Q: What does r2SCAN+rVV10 give for Ba₃NiRh (space group R3m, No. 160)?
A: The E_form is -0.10 eV atom⁻¹.

Task: estimate the VASP (PBEsol with hybrid band edges) result for Ge, doped with 10^20.05 cm⁻³ Ga, grown at 750 °C.
Answer: log₁₀(compensating charge density/cm⁻³) 12.85

Q: What does r2SCAN+rVV10 give for ThCu2Ge2 (space group I4/mmm)?
A: The E_form is -0.53 eV atom⁻¹.

Q: What does r2SCAN give for orthorhombic LiMgN?
A: The average volume per atom is 10.3 Å3/atom.

Task: estimate the r2SCAN+rVV10 result for delafossite AgScO₂.
Answer: maximum eigenvalue of the hole effective-mass tensor 1.27 m_e, VB1–VB2 splitting at the VBM 1.13 eV, smallest vertical gap to the next band up among states near the conduction band edge 2.05 eV, smallest separation ΔE_min to the next band for near-edge hole states 1.03 eV, energy separation between the CBM and the opposite-spin conduction band edge 0.00 eV and abs(Ev↑ − Ev↓) 0.00 eV

Q: What does r2SCAN+rVV10 give for the (311) face of VP (space group Fm3̄m, No. 225) (remark: perhaps lowered by a distortion)?
A: The γ_surf is 1.31 J m-2.

Task: estimate the r2SCAN result for a H interstitial (Hᵢ) in GdNi (space group Cmcm, No. 63).
Answer: binding energy of a single interstitial H atom 0.51 eV, relaxation volume Ω_rel of an interstitial hydrogen atom 2.2 Å^3 and change in total magnetic moment of the cell on adding one H atom -0.19 μ_B

Q: What does VASP (PBEsol with hybrid band edges) give for GaAs–InAs alloy (50% InAs) doped with Zn to 10^19.85 cm⁻³, grown at 500 °C, anion share 0.7 and a hydrogen partial pressure of 10^−1 bar, with a post-growth anneal at 400 °C?
A: The log10 hole carrier concentration (cm-3) is 19.38, the acceptor level measured from the valence-band edge is 0.0192 eV, the log₁₀(compensating charge density/cm⁻³) is 19.26 and the dopant supersaturation is 0.0536 eV.

Task: estimate the r2SCAN result for CaPtAl₄Si₂ (space group P4/mmm, No. 123).
Answer: net magnetization 0.00 Bohr magnetons per atom

Q: What does r2SCAN give for MgF2 (space group Pnma)?
A: The net magnetization is 0.00 Bohr magnetons per atom.

Q: What does r2SCAN+rVV10 give for the (100) face of Ba₃PdO (space group Pnma, No. 62)?
A: The workfunction is 2.51 eV.

Q: What does PBE give for RbLiIr4B4 (space group P4/mmm)?
A: The E_form is -0.28 eV atom⁻¹.

Task: estimate the HSE06 result for ε-Bi₂O₃ (space group Pccn, No. 56).
Answer: theoretical lowest direct bandgap 3.27 eV
Experimentally, Bi2O3 (β, tetragonal, P-421c) has a band gap of 2.58 eV.

Q: What does our DFT code (PBE) give for Pt3Sn/Ru/Pt(111) at −2% strain, 150 °C?
A: The lowest exchange energy Eex with the second layer is 0.55 eV, the M–CO stretching frequency of atop CO is 465 cm⁻¹, the desorption temperature (Td) is 294 K and the fractional surface coverage (θ) of CO is 0.18 ML.

Task: estimate the DFT code (PBEsol) result for the defect in Si with 1 extra C and 2 extra Si (q = +2, structure 515456).
Answer: energy relative to the initial configuration -2.69 eV

Task: estimate the r2SCAN+rVV10 result for Th₄H₃(NH₂)N₄ (space group P1, No. 1).
Answer: net magnetization 0.00 Bohr magnetons per atom

Task: estimate the PBE result for CaAl₂Si₂ (space group P3̄m1, No. 164).
Answer: average volume per atom 21.2 Å3/atom
Measurements on CaAl2Si2 (P-3m1) find a volume of 21.11 Å³/atom (diffraction).

Q: What does our DFT code (PBEsol) give for Cu: the Cu(111) surface with 1 O and 1 Si added, structure 2f30c5?
A: The energy relative to the initial configuration is -0.04 eV.

Task: estimate the r2SCAN result for BaY₂PdO₅ (space group P4/mbm, No. 127).
Answer: E_form -2.96 eV atom⁻¹

Task: estimate the PBE result for O3-NaTiO₂.
Answer: average volume per atom 10.8 Å3/atom

Task: estimate the r2SCAN result for Rb₂PdF₆ (space group Fm3̄m, No. 225).
Answer: calculated density 4.18 g/cc, signed distance to the hull of all other phases (positive above) -67 meV atom⁻¹ and atomisation energy per atom 3.55 eV atom⁻¹

Q: What does the learned potential PET-MAD, at its own relaxed structure and not DFT's give for PbCl2-type LaOH?
A: The volume of the structure optimised with an ML potential alone is 14.63 Å3/atom, the formation energy after relaxation with a machine-learned potential only is -2.420 eV atom⁻¹ and the energy above hull after MLIP-only relaxation is 15 meV atom⁻¹.

Task: estimate the vdW-DF3-opt2 result for the (111) face of BiBrCl₆ (space group C2, No. 5).
Answer: γ_surf 0.15 J m-2

Q: What does VASP (PBEsol) give for H in Ir with 100 ppm Ti at 500 °C?
A: The E_mig is 0.513 eV, the trap-site binding energy is 0.123 eV, the log10 of the apparent solubility (Sieverts' constant) in mol/m³/Pa^0.5 is -5.53 and the common logarithm of the permeability in mol/(m s √Pa) is -15.40.